{"formula": "2H-stannic sulfide", "sg": "P-3m1, #164", "case": "ultrathin sheet, number of layers: 1", "xc": "PBE+D3", "cleaving energy [J m-2]": 0.33}
{"formula": "(010)-oriented MgZn3O4 surface", "sg": "Amm2, #38", "case": "7.8 Å thick film", "xc": "DFT (PBEsol)", "remark": "doubtful: the cell's symmetry or starting geometry may have kept it from a lower structure", "mean nearest-neighbour (NN) spacing [Å]": 1.884, "film thickness measured between the outermost atomic centers [Å]": 6.883, "minimum nearest-neighbour distance [Å]": 1.839}
{"formula": "In2TeSe", "sg": "P63mc, #186", "case": "Sn_{In} center (next to 1 In and 3 Te), substituted fraction x = 1/16", "xc": "r2SCAN+D3(BJ)", "energy of substitution [eV]": 1.19}
{"formula": "(010)-oriented In2GaAlAs4 surface", "sg": "Cm, #8", "case": "4.2 Å thick film", "xc": "PET-OMAD-S (machine-learned potential)", "E_surf [J m-2]": 0.53}
{"formula": "(010)-oriented TiNbSi2 surface", "sg": "Immm, #71", "case": "9.1 Å thick film", "xc": "DFT (PBE)", "mean density of states in a window of roughly ±0.2 eV centred on EF [states/eV per atom]": 0.616}
{"formula": "InAlNSb", "sg": "R3m", "case": "Sn substituting for Sb, 1 in 7", "xc": "DFT (PBE)", "mean density of states in a window of roughly ±0.4 eV centred on EF [states/eV per atom]": 0.250}
{"formula": "Sc2TaNbO8", "sg": "P1, #1", "xc": "DFT (PBEsol)", "E_form [eV atom⁻¹]": -3.22}
{"formula": "Zn2STe", "sg": "P3m1", "case": "(11-20) surface, 4.0 Å film", "xc": "revPBE", "E_surf [J m-2]": 0.14}
{"formula": "(100)-oriented TiGeO4 surface", "sg": "Imm2, #44", "case": "5.6 Å thick film", "xc": "DFT (PBEsol)", "mean nearest-neighbour (NN) spacing [Å]": 1.761, "film thickness measured between the outermost atomic centers [Å]": 4.929, "minimum nearest-neighbour distance [Å]": 1.738}
{"formula": "(110)-oriented cubic indium mononitride surface", "case": "3.5 Å thick film", "xc": "DFT (r2SCAN)", "computed bandgap [eV]": 1.35, "measured": "bulk InN (zincblende, F-43m): band gap 0.61 eV (direct)"}
{"formula": "tungsten silicide", "case": "(001) thin film, about 8 Å thick, with arsenic in place of the outermost silicon", "xc": "DFT (PBEsol)", "E_vac − EF [eV]": 4.85}
{"formula": "(11-20)-oriented CdNiO2 surface", "sg": "P3m1, #156", "case": "6.5 Å thick film", "xc": "DFT (LDA)", "E_surf [J m-2]": 0.68}
{"formula": "NbVO4", "sg": "I41md, #109", "case": "neutral v_{O} center (next to 1 Nb and 2 V), simulation box of 36 atoms", "xc": "DFT (r2SCAN)", "mean density of states in a window of roughly ±0.4 eV centred on EF [states/eV per atom]": 0.259, "spin polarization P close to the Fermi level [%]": 73.99, "cell spin magnetic moment [Bohr magnetons]": 12, "largest atomic spin magnetic moment [Bohr magnetons]": 1.514}
{"formula": "AgCuAs2Te2", "sg": "Pmn21, #31", "xc": "PET-OMat-S (machine-learned potential)", "bulk modulus B [GPa]": 47}
{"formula": "NbAsP", "sg": "C2/m", "case": "neutral P-on-As antisite, 36-atom cell, from the pure elements", "xc": "DFT (PBEsol)", "ΔEf [eV]": -0.27}
{"formula": "MnBi2Se2Te2", "sg": "R3m, #160", "case": "ultrathin sheet, number of layers: 1", "xc": "DFT (LDA)", "largest atomic spin magnetic moment [Bohr magnetons]": 4.603}
{"formula": "KNa3Se2", "sg": "C2/m, #12", "xc": "DFT (PBE)", "remark": "doubtful", "harmonic mean of the directional hole effective masses [m₀]": 1.591}
{"formula": "Ag2Cd", "sg": "Immm, #71", "xc": "PET-OMat-S (machine-learned potential)", "E_form [eV atom⁻¹]": -0.06}
{"formula": "Na5MgAg2O4", "sg": "C2, #5", "case": "pair in the close arrangement", "xc": "PET-OMAD-S (machine-learned potential)", "energy change ΔE on forming the pair from isolated defects [eV]": 0.617}
{"formula": "PdSe", "sg": "P42/mmc", "xc": "MACE-MPA-0 (machine-learned potential)", "V/N [Å³ per atom]": 22.5, "measured": "PdSe (P42/mbc): volume 19.50 Å³/atom (153 K, diffraction)"}
{"formula": "(11-20)-oriented ScInAl2N4 surface", "sg": "P3m1, #156", "case": "6.6 Å thick film", "xc": "DFT (LDA)", "ionization potential [eV]": 5.15}
{"formula": "CoCrS2Br2", "sg": "Pmm2", "case": "sheet, 1 layer", "xc": "DFT (r2SCAN)", "largest atomic spin magnetic moment [Bohr magnetons]": 2.731}
{"formula": "WMoS3Te", "sg": "Pmn21", "xc": "DFT (LDA)", "remark": "doubtful: it includes the strain energy of another functional's geometry", "E_form [eV atom⁻¹]": -0.83}
{"formula": "K3B2Nb3O12", "sg": "P-62m", "xc": "DFT (r2SCAN)", "E_form [eV atom⁻¹]": -2.79}